First-principles data

Experiment gives unstrained ScVO4 (I41/amd) an optical gap of 3.49 eV (77 K, lowest band of the luminescence excitation spectrum).
Task: estimate the SG4 result for scheelite-type ScVO4 [I41/a] (+1.5% biaxial strain in the (001) plane).
Answer: computed smallest direct gap 2.352 eV

Q: What does PET-MAD-S 1.6 (machine-learned potential) give for In6AlAsSb6 [#44]?
A: The transverse speed of sound in a polycrystal is 2.013 km/s and the elastic Debye temperature is 208.4 K.

Q: What does PET-OMAD-S (machine-learned potential) give for cadmium lead selenide (CdPb5Se6) [#12]?
A: The shear modulus (Hill average) is 20.93 GPa, the Young's modulus (Hill average) is 55.13 GPa, the highest zone-centre vibration of the computed cell is 143.4 cm⁻¹, the energy of mixing from PbSe and CdSe in the Fm-3m structure is 5.203 meV/atom, the Poisson's ratio (Hill average) is 0.317 and the longitudinal speed of sound in a polycrystal is 3.085 km/s.

Q: What does PET-OMat-S (machine-learned potential) give for intermetallic Ru3Zn [#187] (biaxial ε_∥ = -1%, (10-10) plane)?
A: The lowest optical phonon at the zone centre (negative if imaginary) is 95.98 cm⁻¹.

Q: What does BEEF-vdW give for LiLa2NbO6 [P21/c] (+4.5% shear strain between [001] and [010])?
A: The energy relative to the unstrained cell is 5.216 meV/atom and the shear stress is 2.788 GPa.

Q: What does HSE06 hybrid DFT give for NbO [Pm-3m] (at 5 GPa)?
A: The density of states within about 0.2 eV of the Fermi level is 0.254 states/eV per atom.

Task: estimate the r2SCAN meta-GGA result for ordered CdSn0.5Si0.5P2 [#121] (at the lattice parameters of Cd2SnSiAs4).
Answer: mean distance to the nearest neighbour 2.461 Å and mean distance from the P site to its 4 nearest neighbours 2.576 Å

Experiment gives ZnS (F-43m) at ambient pressure a highest zone-centre phonon of 277.5 cm⁻¹ (16 K, Raman scattering).
Task: estimate the r2SCAN meta-GGA result for 8H-zinc sulfide (under an applied pressure of 6 GPa) (remark: without LO-TO splitting).
Answer: highest zone-center phonon 371 cm⁻¹

Q: What does DFT-LDA give for intermetallic Zr3Rh6Fe2Co [#12] (remark: not the ground state)?
A: The magnetic moment is 0.39 μB per atom.

In experiments on BaSi2 (Pnma), the band gap is 1.3 eV (orthorhombic, BaSi2 type, 300 K, indirect; one of two listed values).
Task: estimate the GLLB-SC result for orthorhombic barium disilicide [#62].
Answer: computed band gap 1.67 eV

Q: What does HSE06 hybrid DFT give for zirconium titanium molybdenum germanide (ZrTi2MoGe2) [#99] (remark: doubtful: it includes the strain energy of another functional's geometry)?
A: The formation energy is -0.52 eV per atom.

Task: estimate the PET-OMat-S (machine-learned potential) result for sodium nickel oxide [#14] (+4.5% shear, axes [100] and [010]).
Answer: lowest optical phonon at the zone centre (negative if imaginary) 115.5 cm⁻¹

Q: What does r2SCAN meta-GGA give for calcium cobalt oxide (CaCo2O6) [#162] (uniaxial strain ∥ [11-20]: +2.25%, transverse dimensions constant) (remark: doubtful: the cells may differ in a second way, such as a distortion that only some of them made, so their differences needn't come from the stated change)?
A: The density of states within about 0.2 eV of the Fermi level is 0.468 states/eV per atom and the energy relative to the unstrained cell is 3.131 meV/atom.

Task: estimate the r2SCAN meta-GGA result for platinum rhodium silicide (PtRhSi) [#216].
Answer: phonon-limited resistivity at 300 K 3.4 μΩ cm

Q: What does HSE06 hybrid DFT give for Ni6Ga4AlTl [I4/mmm]?
A: The density of states within about 0.4 eV of the Fermi level is 0.284 states/eV per atom, the shear modulus (Hill average) is 55.85 GPa, the Young's modulus (Hill average) is 149.9 GPa, the elastic constant C11 is 253.9 GPa, the elastic constant C12 is 96.61 GPa and the elastic constant C13 is 122.7 GPa.

Q: What does HSE06 hybrid DFT give for intermetallic SrPtCu [#187]?
A: The computed band gap is 0.00 eV.

Q: What does HSE06 hybrid DFT give for L21 VNi2Al (remark: doubtful: it includes the strain energy of another functional's geometry)?
A: The formation energy is -0.41 eV per atom.

Q: What does rMS-RPBEl give for intermetallic Mo2IrNi [#123]?
A: The density of states within about 0.2 eV of the Fermi level is 0.672 states/eV per atom and the mean Fermi velocity is 4.345 10⁵ m/s.

Q: What does HSE06 hybrid DFT give for intermetallic V3PdCu [#107]?
A: The density of states within about 0.2 eV of the Fermi level is 0.552 states/eV per atom.

Task: estimate the DFT-LDA result for ordered Mg0.5Zn0.5I [#194].
Answer: electron effective mass 0.49 electron masses

Q: What does r2SCAN meta-GGA give for brownmillerite barium indate (remark: without LO-TO splitting)?
A: The highest zone-center phonon is 643 cm⁻¹.

Task: estimate the HSE06 hybrid DFT result for CuGa2AsS2 [#119] (-1% [100] uniaxial strain).
Answer: computed smallest direct gap 1.143 eV, energy relative to the unstrained cell 0.728 meV/atom and uniaxial stress, positive in tension -1.157 GPa

Task: estimate the HSE06 hybrid DFT result for ordered Cs0.5Rb0.5CN [#25].
Answer: computed band gap 6.61 eV

Q: What does OFR2 give for ordered Ta0.25Nb0.75CoGe [#215] (remark: doubtful)?
A: The hole mass (harmonic mean over directions) is 1.250 m_e.

Task: estimate the DFT (PBEsol) result for intermetallic FeIr4 [#166].
Answer: lowest optical phonon at the zone centre (negative if imaginary) 69.03 cm⁻¹

Q: What does DFT (PBEsol) give for intermetallic InAuCu2Sn8 [#139]?
A: The lowest optical phonon at the zone centre (negative if imaginary) is 34.74 cm⁻¹.

Q: What does rVV10 give for TiP2O6F2 [#164] (biaxial ε_∥ = -1.5%, (0001) plane) (remark: without LO-TO splitting)?
A: The highest zone-center phonon is 1137 cm⁻¹.

Q: What does r2SCAN meta-GGA give for Fr2Na3ICl4 [#8]?
A: The mean electronic relative permittivity is 2.546 and the long-wavelength refractive index (mean over directions) is 1.595.

Experimentally, unstrained SrZnO2 (Pnma) has a volume of 13.90 Å³/atom (diffraction).
Task: estimate the PBEsol+D3(BJ) result for SrZnO2 [R-3m] (-1.2% biaxial strain in the (0001) plane).
Answer: volume 17.8 Å³ per atom

Task: estimate the rev-vdW-DF2 result for titanium niobium molybdenum nitride (TiNb2MoN4) [#25].
Answer: formation energy -1.29 eV per atom

Task: estimate the PET-OMat-S (machine-learned potential) result for indium aluminum phosphide (In6AlP7) [#160].
Answer: elastic constant C44 28.41 GPa, Poisson's ratio (Hill average) 0.274, Vickers hardness (empirical estimate) 4.897 GPa, longitudinal speed of sound in a polycrystal 4.909 km/s, transverse speed of sound in a polycrystal 2.738 km/s and elastic Debye temperature 308.1 K

When PtSn (P63/mmc) is measured, the volume is 19.91 Å³/atom (diffraction).
Q: What does DFT-LDA give for NiAs-type PtSn [P63/mmc]?
A: The volume is 19.6 Å³ per atom.